Calculated properties

1. tetragonal NaFeF₄ (sodium iron fluoride) (I4₁/a, tetragonal): r2SCAN+U largest atomic moment 3.94 μB, magnetisation 0.00 T, lead of parallel spins over the best other order -10.3 meV per magnetic atom
2. SrGeOsO6 (P312): DFT (r2SCAN) largest atomic moment 0.80 μB, magnetisation 0.00 T, lead of parallel spins over the best other order -20 meV per magnetic atom
3. cubic GdAu intermetallic (Pm3̄m, cubic): DFT-PBE largest atomic moment 6.99 μB, magnetisation 0.00 T, size of the spin polarisation at Fermi level 0.0 %, lead of parallel spins over the best other order -11 meV per magnetic atom
4. tetragonal SrLaFeO₄ (strontium lanthanum iron oxide) (P4/nmm, tetragonal): r2SCAN+U largest atomic moment 3.84 μB, magnetisation 0.00 T, lead of parallel spins over the best other order -220 meV per magnetic atom [experiment: SrLaFeO4 (K2NiF4 type, I4/mmm): ordered moment = 4.96 μB (single crystal, for Fe)]
5. tetragonal MnTcO₄ (manganese technetium oxide) (I4₁md, tetragonal): DFT (r2SCAN) largest atomic moment 2.47 μB, magnetisation 0.00 T, size of the spin polarisation at Fermi level 0.0 %, lead of parallel spins over the best other order -104 meV per magnetic atom
6. trigonal NaFePdF₆ (sodium iron palladium fluoride) (P312, trigonal): r2SCAN+rVV10 largest atomic moment 3.97 μB, magnetisation 0.32 T, lead of parallel spins over the best other order 45.7 meV per magnetic atom
7. orthorhombic FeNbMo₂Se₈ (iron niobium molybdenum selenide) (Pmm2, orthorhombic): r2SCAN+rVV10 (remark: the magnetic order is undecided) largest atomic moment 1.85 μB, magnetisation 0.05 T, size of the spin polarisation at Fermi level 83 %, lead of parallel spins over the best other order 1 meV per magnetic atom
8. hexagonal Ti₅In₃Ga intermetallic (P6₃/mcm, hexagonal): DFT-PBE largest atomic moment 0.40 μB, magnetisation 0.00 T, size of the spin polarisation at Fermi level 0.0 %, lead of parallel spins over the best other order -9 meV per magnetic atom
9. Sc3Cl4 (P21/m): DFT (r2SCAN) (remark: the magnetic order is undecided) largest atomic moment 0.27 μB, magnetisation 0.07 T, lead of parallel spins over the best other order 0.0 meV per magnetic atom
10. tetragonal MnFeScO₄ (manganese iron scandium oxide) (P4₁22, tetragonal): DFT (r2SCAN) largest atomic moment 3.92 μB, magnetisation 0.00 T, lead of parallel spins over the best other order -328 meV per magnetic atom
11. cubic Ra₂ReTcO₆ (radium rhenium technetium oxide) (Fm3̄m, cubic): DFT (r2SCAN) largest atomic moment 1.45 μB, magnetisation 0.00 T
12. tetragonal CsW₂F₇ (cesium tungsten fluoride) (P4/mmm, tetragonal): r2SCAN+U+rVV10 largest atomic moment 1.43 μB, magnetisation 0.00 T, lead of parallel spins over the best other order -87 meV per magnetic atom
13. tetragonal Fe₈Rh₃Al intermetallic (P4mm, tetragonal): DFT (r2SCAN) largest atomic moment 3.43 μB, magnetisation 1.91 T, size of the spin polarisation at Fermi level 54 %, lead of parallel spins over the best other order 12 meV per magnetic atom
14. trigonal As2 Ni1 O6 (P3̄1m, trigonal): r2SCAN+U largest atomic moment 1.75 μB, magnetisation 0.00 T, lead of parallel spins over the best other order -6 meV per magnetic atom [experiment: ordered moment = 2.11 μB (for Ni, neutron powder diffraction)]
15. monoclinic ReMn₃B₄ (rhenium manganese boride) (Pm, monoclinic): DFT (r2SCAN) largest atomic moment 2.61 μB, magnetisation 1.26 T, size of the spin polarisation at Fermi level 10 %, lead of parallel spins over the best other order 74 meV per magnetic atom
16. tetragonal Cr2 F7 H1 (I4₁md, tetragonal): r2SCAN+U largest atomic moment 2.39 μB, magnetisation 0.00 T, lead of parallel spins over the best other order -9 meV per magnetic atom
17. monoclinic CuFeF₅ (copper iron fluoride) (C2/m, monoclinic): r2SCAN+U largest atomic moment 4.06 μB, magnetisation 0.00 T, lead of parallel spins over the best other order -86.9 meV per magnetic atom
18. Ni3MnCl8 (R-3m): r2SCAN+U+rVV10 largest atomic moment 4.46 μB, magnetisation 0.00 T, lead of parallel spins over the best other order -1 meV per magnetic atom
19. trigonal K₂AuCrF₆ (potassium gold chromium fluoride) (P3̄m1, trigonal): r2SCAN+U (remark: the magnetic order is undecided) largest atomic moment 2.39 μB, magnetisation 0.20 T, lead of parallel spins over the best other order 0.0 meV per magnetic atom
20. rhombohedral FeS (iron sulfide) (R3m, rhombohedral): DFT (r2SCAN) largest atomic moment 3.29 μB, magnetisation 0.00 T, size of the spin polarisation at Fermi level 0.0 %, lead of parallel spins over the best other order -153.3 meV per magnetic atom [experiment: FeS (hexagonal): ordered moment = 4 μB (for Fe, neutron diffraction)]
21. Mn2OCl2 (I4/mmm): r2SCAN+U largest atomic moment 4.08 μB, magnetisation 0.00 T, lead of parallel spins over the best other order -101 meV per magnetic atom
22. La2TcO5 (P21/m): DFT (r2SCAN) largest atomic moment 1.47 μB, magnetisation 0.00 T, lead of parallel spins over the best other order -138.2 meV per magnetic atom
23. monoclinic BiMnO₃ (bismuth manganese oxide) (C2/c, monoclinic): r2SCAN+rVV10 largest atomic moment 3.77 μB, magnetisation 0.78 T, size of the spin polarisation at Fermi level 100 %, lead of parallel spins over the best other order 53 meV per magnetic atom [experiment: saturation moment per atom = 0.72 μB (monoclinic distorted perovskite, ceramic, 5 K, magnetometry); BiMnO3 (monoclinic perovskite, C2): ordered moment = 3.2 μB (for Mn, 20 K, neutron powder diffraction)]
24. MnSbO3 (Pnma): r2SCAN+U (remark: the magnetic order is undecided) largest atomic moment 3.45 μB, magnetisation 0.00 T, lead of parallel spins over the best other order -1 meV per magnetic atom
25. La4Co2Fe2O11 (Pm): DFT (r2SCAN) largest atomic moment 3.76 μB, magnetisation 0.00 T, lead of parallel spins over the best other order -138 meV per magnetic atom
26. orthorhombic MoMn₃B₄ (molybdenum manganese boride) (Imm2, orthorhombic): DFT (r2SCAN) (remark: the magnetic order is undecided) largest atomic moment 2.54 μB, magnetisation 0.00 T, size of the spin polarisation at Fermi level 0.0 %, lead of parallel spins over the best other order 0.0 meV per magnetic atom
27. tetragonal BaGd₂PdO₅ (barium gadolinium palladium oxide) (P4/mbm, tetragonal): DFT (r2SCAN) largest atomic moment 6.84 μB, magnetisation 0.00 T, lead of parallel spins over the best other order -3 meV per magnetic atom
28. Ni(OH)2 (P-3m1): r2SCAN+rVV10 largest atomic moment 1.68 μB, magnetisation 0.00 T, lead of parallel spins over the best other order -2 meV per magnetic atom [experiment: ordered moment = 2 μB (beta, brucite type, powder, for Ni, neutron diffraction)]
29. rhombohedral CuFeF₆ (copper iron fluoride) (R32, rhombohedral): DFT-PBE largest atomic moment 3.52 μB, magnetisation 0.00 T, lead of parallel spins over the best other order -65 meV per magnetic atom
30. GdMg2 (Fd-3m): r2SCAN+rVV10 largest atomic moment 7.65 μB, magnetisation 0.00 T, size of the spin polarisation at Fermi level 0.0 %, lead of parallel spins over the best other order -12 meV per magnetic atom
31. tetragonal Mn₂Cu₄GaAl intermetallic (P4/mmm, tetragonal): DFT (r2SCAN) largest atomic moment 3.78 μB, magnetisation 0.87 T, size of the spin polarisation at Fermi level 6 %, lead of parallel spins over the best other order 47 meV per magnetic atom
32. orthorhombic MnHfO₃ (manganese hafnium oxide) (Pna2₁, orthorhombic): r2SCAN+U largest atomic moment 4.20 μB, magnetisation 0.00 T, lead of parallel spins over the best other order -15 meV per magnetic atom